When orthorhombic Mo₂PtNi (space group Pmmm) is calculated with r2SCAN meta-GGA, the e-ph coupling constant is 0.482 and the electron mean free path at room temperature is 6.438 nm. We ran SevenNet-0 (machine-learned potential) on orthorhombic CrAs₂ (chromium diarsenide) (space group Pnnm) (remark: not the ground state; doubtful: it relaxed to a cell whose proportions differ from the given one's by over 8%) and found that its lowest zone-centre optic mode frequency (negative when imaginary) is 55.08 cm⁻¹. When monoclinic NbOClBr₂ (space group C2) (-2.4% uniaxial strain along [100]) is calculated with r²SCAN+D3(BJ), the mean atomic volume is 24.8 Å^3/atom. When Fr2NbSeCl5 (space group I4mm) (-3% uniaxial strain along [001]) is calculated with r2SCAN meta-GGA, the strain energy is 1.084 meV/atom and the axial stress under uniaxial loading (tensile positive) is -0.322 GPa. When TaHfInC (space group P-3m1) is calculated with DFT (PBEsol), the elastic modulus C33 is 283.4 GPa, the elastic modulus C44 is 109.1 GPa, the νH is 0.227, the longitudinal wave velocity of the polycrystalline aggregate is 4.984 km s⁻¹, the S-wave velocity of the polycrystalline material is 2.961 km s⁻¹ and the Debye temperature ΘD from the average sound velocity is 385.9 K. When Au2InSnSb2 (space group R3m) is calculated with rev-vdW-DF2, the density of states within about 0.2 eV of the Fermi energy is 0.438 states/eV per atom. When HgS (F-43m) is measured, the volume is 25.05 Å³/atom (diffraction). When β-mercury sulfide (space group F4̄3m) is calculated with DFT (PBEsol), the mean atomic volume is 25.5 Å^3/atom. When orthorhombic ordered Mg₀.₅Cd₁.₅InBi (space group Fmmm) is calculated with optB88-vdW, the density of states within about 0.4 eV of the Fermi energy is 0.427 states/eV per atom.